Computed values

AgBiGe2P4 (space group I-4) | r²SCAN | electronic DOS in a window of about ±0.2 eV centered on the Fermi energy: 0.102 states/eV per atom
face-centered cubic Mo | SCAN | electronic DOS in a window of about ±0.2 eV centered on the Fermi energy: 1.184 states/eV per atom | Fermi velocity averaged over the Fermi surface: 5.634 10⁵ m/s
Co4N (space group Pm-3m), sheared by +1.12% between the [001] and [110] axes | GGA-PBEsol | electronic DOS in a window of about ±0.2 eV centered on the Fermi energy: 1.374 states/eV per atom | spin polarization near the Fermi level: -80.74 % | largest local magnetic moment (spin contribution): 1.926 μ_B [measured: Co4N (Pm-3m): ordered moment 1.75 μB (film, for Co, 17 K, polarised neutron reflectivity at 0.5 T)]
PdReSe2Te2 (space group Pm) | AM05 | electronic DOS in a window of about ±0.2 eV centered on the Fermi energy: 0.537 states/eV per atom
Sr2NbTiO6 (space group P4/mmm), +2% uniaxial strain along [001], other dimensions held | GGA-PBEsol | electronic DOS in a window of about ±0.2 eV centered on the Fermi energy: 0.194 states/eV per atom | strain energy per atom: 5.320 meV per atom | longitudinal stress in uniaxial tension (+) or compression (−): 6.462 GPa
NbWS4 (space group Cm), [010] axis strained uniaxially by -3% | rev-vdW-DF2 | electronic DOS in a window of about ±0.2 eV centered on the Fermi energy: 0.509 states/eV per atom | strain energy per atom: 11.40 meV per atom | longitudinal stress in uniaxial tension (+) or compression (−): -6.540 GPa
TaP (space group Fm-3m) | MS2 | electronic DOS in a window of about ±0.2 eV centered on the Fermi energy: 0.664 states/eV per atom | Fermi velocity averaged over the Fermi surface: 7.403 10⁵ m/s
NiAg2Hg (space group C2/m), biaxial ε∥ = +1.6%, (100) plane | GGA-PBE | electronic DOS in a window of about ±0.2 eV centered on the Fermi energy: 0.490 states/eV per atom | Fermi velocity averaged over the Fermi surface: 6.246 10⁵ m/s | strain energy per atom: 3.485 meV per atom | mean biaxial stress (tension positive): 2.011 GPa